[PBE+D3(BJ)] (11-20) Cd2AsCl surface in #160, film thickness 8.8 Å: ionization potential = 5.18 eV
[DFT (PBEsol)] (11-20) ordered PbS0.5Se0.5 surface in #166, film thickness 8.5 Å: electron affinity (EA) = 3.54 eV
[PBE+D3] (11-20) ordered Ga0.5Al0.5P0.5Sb0.5 surface in #160, film thickness 4.1 Å: computed bandgap = 1.68 eV
[DFT (PBE)] CoNi2Si6 in #71: length of lattice vector a = 3.823 Å, length of lattice vector b = 5.382 Å, cell length c = 11.47 Å, density = 4.854 g/cm³, mean nearest-neighbour distance = 2.325 Å, average distance from Si to its 4 nearest neighbors = 2.338 Å
[LDA+SOC] GaAs in Cmc21, Te substituting for As, under +1% of biaxial strain in the (10-10) plane, 1 in 16: computed ε(lowest unoccupied) − ε(highest occupied) = 0.000 eV
[MACE-MPA-0 (machine-learned potential)] ordered AlP0.5As0.5 in #156, neutral phosphorus vacancy defect, 36 atoms per supercell, pure elements as reference: defect formation energy = 3.71 eV
[PW91] HfO2 in #137 (remark: doubtful: it includes the strain energy of another functional's geometry): formation energy from the elements = -3.56 eV/atom [experimental value: HfO2 (phase not stated): formation enthalpy -271 kcal/mol (298 K)]
[optB86b-vdW] NbB2, (11-20) thin film, about 9 Å thick, with tantalum in place of the outermost niobium: electronic DOS in a window of about ±0.2 eV centered on the Fermi energy = 0.282 states/eV per atom
[PBE+D3(BJ)] WMo2VS8 in #44, neutral sulfur on the molybdenum site, 24 atoms per supercell, pure elements as reference: defect formation energy = 6.28 eV
[AM05] (010) Pd2Pt4Ge3 surface in #38, film thickness 11.6 Å: electronic DOS in a window of about ±0.2 eV centered on the Fermi energy = 0.307 states/eV per atom
[DFT (PBE)] (0001) ilmenite-type MgSnO3 surface in #148, film thickness 4.7 Å (remark: doubtful: it includes the strain energy of another functional's geometry): surface energy σ = 0.84 J m-2
[revTPSS] (001) sodalite-type MgO surface, film thickness 9.4 Å (remark: doubtful: it includes the strain energy of another functional's geometry): surface energy σ = 2.24 J m-2 [experimental value: MgO (rock-salt, Fm-3m): surface energy 1.2 J/m² ((001) face)]
[DFT (PBE)] (100) eta-Ta2N3 surface, film thickness 8.2 Å: electronic DOS in a window of about ±0.2 eV centered on the Fermi energy = 0.286 states/eV per atom
[HSE06@PBE] PdPtSe2S2 in #2, 2D sheet, number of layers: 2: computed minimum direct band gap = 2.046 eV
[PBE+D3(BJ)] HfTaSe2Te2 in #6: length of lattice vector a = 6.336 Å, length of lattice vector b = 3.650 Å, cell length c = 6.374 Å, density = 8.702 g/cm³, mean nearest-neighbour distance = 2.681 Å, conventional unit cell angle β = 90.02 degrees
[HSEsol] InSbSTe2 in R3m, sheet, 1 layer (remark: doubtful): electron affinity (EA) = 5.20 eV
[DFT (PBEsol)] ordered Sn0.5Si0.125Ge0.375O2 in #71: harmonic average of the effective mass of holes over crystal directions = 1.355 m0, polycrystalline shear modulus in the Voigt-Reuss-Hill approximation = 110.2 GPa, polycrystalline Young's modulus (Hill) = 282.8 GPa, ω_max(Γ) of the simulation cell = 788.7 cm⁻¹, mixing enthalpy with respect to Cmmm SnGeO4 and Cmmm SnSiO4 = 2.591 meV per atom
[SevenNet-l3i5 (machine-learned potential)] (010) NiSi surface in #59, film thickness 6.5 Å (remark: doubtful): surface energy σ = 1.62 J m-2
[PBE+D4] Au in Fm-3m: atomic volume = 17.3 A^3/atom [experimental value: volume 16.96 Å³/atom (diffraction)]
[rSCAN] (100) CsSrBr3 surface in #62, film thickness 8.4 Å: electron affinity (EA) = 2.06 eV
[PET-OMat-S (machine-learned potential)] CsCl-type CoGa: formation energy from the elements = -0.27 eV/atom [experimental value: formation enthalpy -71 kJ/mol, or -0.37 eV/atom (B2)]
[WC] Ta2W2C3N in Fmm2 (remark: doubtful): electronic DOS in a window of about ±0.4 eV centered on the Fermi energy = 0.340 states/eV per atom
[DFT (PBE)] ordered In0.5Al0.5As0.5Sb0.5 in #160 (remark: doubtful: it includes the strain energy of another functional's geometry): formation energy from the elements = -0.18 eV/atom
[DFT (PBE)] Ni2In3 in P-3m1, (0001) surface, 10.7 Å film: mean nearest-neighbour distance = 2.663 Å, extent of the slab's atomic coordinates along the surface normal = 9.139 Å, shortest interatomic distance = 2.632 Å
[DFT (LDA)] Cu2SnS3 in Cc, (010) surface, 11.4 Å film: electron affinity (EA) = 4.97 eV
[DFT (LDA)] MgAg2 in #12 (remark: doubtful: it includes the strain energy of another functional's geometry): formation energy from the elements = -0.12 eV/atom
[DFT (PBEsol)] MgZnGe2O6 in R3, neutral Ge-on-Zn antisite, 40-atom cell, from the pure elements: defect formation energy = 2.08 eV
[PBE0] Cd3S2Se in #156: computed largest eigenvalue gap in the neighborhood of the Fermi level = 2.313 eV, computed ε(lowest unoccupied) − ε(highest occupied) = 2.313 eV
[DFT (PBEsol)] (111) PtS2 surface in #205, film thickness 10.1 Å (remark: doubtful: the gap is so narrow that the bands may be crossed or inverted): computed bandgap = 0.04 eV [experimental value: bulk PtS2 (P-3m1): band gap 0.95 eV]
[r2SCAN0] paraelectric SbSI in #62, germanium substitutional on antimony, substituted fraction x = 1/8 (remark: doubtful: a missing or small moment may come from starting with too little spin, or none): computed largest eigenvalue gap in the neighborhood of the Fermi level = 1.813 eV, computed ε(lowest unoccupied) − ε(highest occupied) = 0.000 eV, total magnetization of the cell = 0.000 μB, maximum site-projected spin moment = 0.000 μB [experimental value: undoped SbSI (paraelectric, Pnma): optical gap 1.95 eV (300 K, optical absorption edge)]
[optB88-vdW] (110) W2MoSi6 surface in #139, film thickness 9.1 Å (remark: doubtful: it includes the strain energy of another functional's geometry): surface energy σ = 2.31 J m-2
[DFT (r2SCAN)] (11-20) ordered Cd0.5Zn0.5Te surface in #156, film thickness 8.8 Å: mean nearest-neighbour distance = 2.656 Å, extent of the slab's atomic coordinates along the surface normal = 7.443 Å, shortest interatomic distance = 2.577 Å